Computed values

crystal; symmetry; functional; result; measured
La₂SiO₄Te; Pbcm; r2SCAN; "dν/dP of the highest-wavenumber mode 5.2 cm-1/GPa; Grüneisen parameter of the highest-frequency mode 0.60; γ_min for phonon modes with ω ≥ 50 cm-1 -0.1; elastic bulk modulus 108 GPa"; -
YCu₂; Imma; r2SCAN; "dν/dP of the highest-wavenumber mode 3.1 cm-1/GPa; Grüneisen parameter of the highest-frequency mode 1.26; γ_min for phonon modes with ω ≥ 50 cm-1 0.2; elastic bulk modulus 84 GPa"; -
AgCuHgSnS4; I-4; r2SCAN; "dν/dP of the highest-wavenumber mode 7.2 cm-1/GPa; Grüneisen parameter of the highest-frequency mode 1.39; γ_min for phonon modes with ω ≥ 50 cm-1 0.3; elastic bulk modulus 64 GPa"; -
Ba₂MgAsP; Cmc2₁; r2SCAN+rVV10; "dν/dP of the highest-wavenumber mode 9.6 cm-1/GPa; Grüneisen parameter of the highest-frequency mode 1.37; γ_min for phonon modes with ω ≥ 50 cm-1 0.1; elastic bulk modulus 40 GPa"; -
TeSO₄; Ima2; r2SCAN; "dν/dP of the highest-wavenumber mode 7.0 cm-1/GPa; Grüneisen parameter of the highest-frequency mode 0.21; γ_min for phonon modes with ω ≥ 50 cm-1 -0.02; elastic bulk modulus 29 GPa"; -
ZnBe2Te3; Cc; r2SCAN; "dν/dP of the highest-wavenumber mode 11.7 cm-1/GPa; Grüneisen parameter of the highest-frequency mode 1.39; γ_min for phonon modes with ω ≥ 50 cm-1 -0.5; elastic bulk modulus 56 GPa"; -
LaPd₃S₄; Pm3̄n; r2SCAN; "dν/dP of the highest-wavenumber mode 5.2 cm-1/GPa; Grüneisen parameter of the highest-frequency mode 1.64; γ_min for phonon modes with ω ≥ 50 cm-1 -0.8; elastic bulk modulus 108 GPa"; -
Mn₃FeAl₄; P4/mmm; r2SCAN; "dν/dP of the highest-wavenumber mode 5.7 cm-1/GPa; Grüneisen parameter of the highest-frequency mode 1.78; γ_min for phonon modes with ω ≥ 50 cm-1 0.7; elastic bulk modulus 105 GPa"; -
Mg₂SnSiAs₄; I4̄; r2SCAN+rVV10; "dν/dP of the highest-wavenumber mode 7.7 cm-1/GPa; Grüneisen parameter of the highest-frequency mode 1.22; γ_min for phonon modes with ω ≥ 50 cm-1 -1.9; elastic bulk modulus 61 GPa"; -
MgZnO2; R-3m; r2SCAN; "dν/dP of the highest-wavenumber mode 3.8 cm-1/GPa; Grüneisen parameter of the highest-frequency mode 1.21; γ_min for phonon modes with ω ≥ 50 cm-1 1.21; elastic bulk modulus 179 GPa"; -
Y2Si2O7; P21/m; r2SCAN; "dν/dP of the highest-wavenumber mode 7.2 cm-1/GPa; Grüneisen parameter of the highest-frequency mode 0.83; γ_min for phonon modes with ω ≥ 50 cm-1 -1.9; elastic bulk modulus 126 GPa"; Y2Si2O7 (γ, P21/c): bulk modulus = 112 GPa (ceramic)
Ga₂GeTe; I4̄2d; r2SCAN+rVV10; "dν/dP of the highest-wavenumber mode 6.1 cm-1/GPa; Grüneisen parameter of the highest-frequency mode 1.15; γ_min for phonon modes with ω ≥ 50 cm-1 -1.5; elastic bulk modulus 56 GPa"; -
D019 Ti3In; P63/mmc; r2SCAN; "dν/dP of the highest-wavenumber mode 2.7 cm-1/GPa; Grüneisen parameter of the highest-frequency mode 1.16; γ_min for phonon modes with ω ≥ 50 cm-1 0.8; elastic bulk modulus 116 GPa"; -
Sc2Ni2Sn; P4/mbm; r2SCAN; "dν/dP of the highest-wavenumber mode 3.2 cm-1/GPa; Grüneisen parameter of the highest-frequency mode 1.50; γ_min for phonon modes with ω ≥ 50 cm-1 1.0; elastic bulk modulus 111 GPa"; -
Ca₂V₂O₇ (calcium pyrovanadate); P1̄; r2SCAN; "dν/dP of the highest-wavenumber mode 7.4 cm-1/GPa; Grüneisen parameter of the highest-frequency mode 0.54; elastic bulk modulus 69 GPa"; -
RbO₃ (rubidium ozonide); P2₁/c; r2SCAN; "dν/dP of the highest-wavenumber mode 3.9 cm-1/GPa; Grüneisen parameter of the highest-frequency mode 0.07; γ_min for phonon modes with ω ≥ 50 cm-1 -0.6; elastic bulk modulus 18 GPa"; -
V₄AlC₃ MAX phase; P6₃/mmc; r2SCAN; "dν/dP of the highest-wavenumber mode 3.4 cm-1/GPa; Grüneisen parameter of the highest-frequency mode 1.05; γ_min for phonon modes with ω ≥ 50 cm-1 1.0; elastic bulk modulus 231 GPa"; -
MgCdSe₂; P4̄m2; r2SCAN+rVV10; "dν/dP of the highest-wavenumber mode 6.7 cm-1/GPa; Grüneisen parameter of the highest-frequency mode 1.22; γ_min for phonon modes with ω ≥ 50 cm-1 -2.5; elastic bulk modulus 52 GPa"; -
Sr₃Sc(BO₃)₃; R3̄; r2SCAN; "dν/dP of the highest-wavenumber mode 6.6 cm-1/GPa; Grüneisen parameter of the highest-frequency mode 0.44; γ_min for phonon modes with ω ≥ 50 cm-1 -0.09; elastic bulk modulus 87 GPa"; -
Al₆C₃N₂; R3̄m; r2SCAN; "dν/dP of the highest-wavenumber mode 4.9 cm-1/GPa; Grüneisen parameter of the highest-frequency mode 1.02; elastic bulk modulus 177 GPa"; -
ZrSn₂; Fddd; r2SCAN; "dν/dP of the highest-wavenumber mode 3.5 cm-1/GPa; Grüneisen parameter of the highest-frequency mode 1.48; γ_min for phonon modes with ω ≥ 50 cm-1 0.9; elastic bulk modulus 92 GPa"; -
Ba₃Cu₃Sc₄O₁₂; I4/mcm; r2SCAN; "dν/dP of the highest-wavenumber mode 7.6 cm-1/GPa; Grüneisen parameter of the highest-frequency mode 1.47; γ_min for phonon modes with ω ≥ 50 cm-1 -0.2; elastic bulk modulus 134 GPa"; -
CrB-type niobium monoboride; -; r2SCAN; "dν/dP of the highest-wavenumber mode 3.9 cm-1/GPa; Grüneisen parameter of the highest-frequency mode 1.77; γ_min for phonon modes with ω ≥ 50 cm-1 1.33; elastic bulk modulus 272 GPa"; -
YAl₃O₆; C2/c; r2SCAN; "dν/dP of the highest-wavenumber mode 4.0 cm-1/GPa; Grüneisen parameter of the highest-frequency mode 0.77; γ_min for phonon modes with ω ≥ 50 cm-1 0.35; elastic bulk modulus 170 GPa"; -
InTaSe2; P-6m2; r2SCAN; "dν/dP of the highest-wavenumber mode 4.2 cm-1/GPa; Grüneisen parameter of the highest-frequency mode 0.74; γ_min for phonon modes with ω ≥ 50 cm-1 0.45; elastic bulk modulus 49 GPa"; -
Ca3VN3; Cmcm; r2SCAN; "dν/dP of the highest-wavenumber mode 5.6 cm-1/GPa; Grüneisen parameter of the highest-frequency mode 0.68; γ_min for phonon modes with ω ≥ 50 cm-1 0.09; elastic bulk modulus 94 GPa"; -
CrVO4-type vanadium(III) orthophosphate; Cmcm; r2SCAN+U; "dν/dP of the highest-wavenumber mode 3.6 cm-1/GPa; Grüneisen parameter of the highest-frequency mode 0.35; γ_min for phonon modes with ω ≥ 50 cm-1 -0.04; elastic bulk modulus 109 GPa"; -
SrGeV2O8; C2/c; r2SCAN; "dν/dP of the highest-wavenumber mode 1.5 cm-1/GPa; Grüneisen parameter of the highest-frequency mode 0.10; γ_min for phonon modes with ω ≥ 50 cm-1 0.02; elastic bulk modulus 66 GPa"; -
Ti₃AlC₂ (titanium aluminium carbide 312); P6₃/mmc; r2SCAN; "dν/dP of the highest-wavenumber mode 3.6 cm-1/GPa; Grüneisen parameter of the highest-frequency mode 0.91; γ_min for phonon modes with ω ≥ 50 cm-1 0.91; elastic bulk modulus 168 GPa"; bulk modulus = 165 GPa (295 K)
Mg2ZnSe2S; Cmc21; r2SCAN; "dν/dP of the highest-wavenumber mode 10.5 cm-1/GPa; Grüneisen parameter of the highest-frequency mode 1.79; γ_min for phonon modes with ω ≥ 50 cm-1 -1.3; elastic bulk modulus 58 GPa"; -
pyrite-type ruthenium diselenide; -; r2SCAN; "dν/dP of the highest-wavenumber mode 3.3 cm-1/GPa; Grüneisen parameter of the highest-frequency mode 1.78; γ_min for phonon modes with ω ≥ 50 cm-1 0.9; elastic bulk modulus 149 GPa"; -
Ag₂ZnSiTe₄; I4̄2m; r2SCAN+rVV10; "dν/dP of the highest-wavenumber mode 7.2 cm-1/GPa; Grüneisen parameter of the highest-frequency mode 1.03; γ_min for phonon modes with ω ≥ 50 cm-1 -0.5; elastic bulk modulus 50 GPa"; -